Pb4SSeTe2 (Pmm2) (-1.6% (001) biaxial strain) was studied in GGA-PBE, where its volume equals 31.4 Å³/atom.

Within PET-OMAD-S+D3(BJ) (machine-learned potential), Ga4TeSe3 (P3m1) (+1.5% uniaxial strain parallel to [1-100]) is found to have a volume of 24.3 Å³/atom.

AlGa3N2AsP (Cm) was studied in GGA-PBEsol, where its volume equals 15.8 Å³/atom.

W2MoO9 (Cmmm) (-1% uniaxial strain along [010]) was studied in GGA-PBEsol, where its volume equals 14.9 Å³/atom.

Within GGA-PBEsol, Ga2AlN3 (P6_3mc) is found to have a volume of 11.1 Å³/atom.

Within PBEsol+D3(BJ), AlN (aluminum nitride) (F-43m) (+0.75% uniaxial strain parallel to [111]) is found to have a volume of 10.4 Å³/atom. In experiments on unstrained AlN (P63mc), the volume is 10.43 Å³/atom (diffraction).

InNbO4 (indium niobate) (Pban) was studied in MACE-MPA-0+D3(BJ) (machine-learned potential), where its volume equals 11.6 Å³/atom. As measured, InNbO4 (P2/c) has a volume of 11.96 Å³/atom (diffraction).

Within LDA, LaAuAl3 (I4mm) (at 3 gigapascals) is found to have a volume of 19.4 Å³/atom.

Within MACE-MPA-0+D3(BJ) (machine-learned potential), HfZrTi2O8 (Pm) (+2% uniaxial strain along [001]) is found to have a volume of 19.2 Å³/atom.

cubic strontium zirconate (at 5 gigapascals) was studied in PET-OMat-S+D3(BJ) (machine-learned potential), where its volume equals 13.9 Å³/atom. Experiment gives SrZrO3 (Pnma) at ambient pressure a volume of 13.79 Å³/atom (diffraction).

Within GGA-PBE, WN (tungsten mononitride) (P6_3/mmc) is found to have a volume of 10.2 Å³/atom. Measurements on WN (P-6m2) find a volume of 10.23 Å³/atom (diffraction).

Within GGA-PBEsol, Cs2PbBrI5 (I4mm) is found to have a volume of 42.4 Å³/atom.